{"formula": "PMCA Cu2ZnSnS4", "observed": "Cu2ZnSnS4 (ordered kesterite, I-4): bulk modulus 74 GPa (300 K, high-pressure powder XRD)", "xc": "r2SCAN meta-GGA", "bulk modulus [GPa]": 78}